How well do first-principles methods describe Sr4Cr3O9 (P3)?

Volume. Calculations give 12.96 Å³/atom with r2SCAN meta-GGA. Experiment gives 13.14 Å³/atom (diffraction).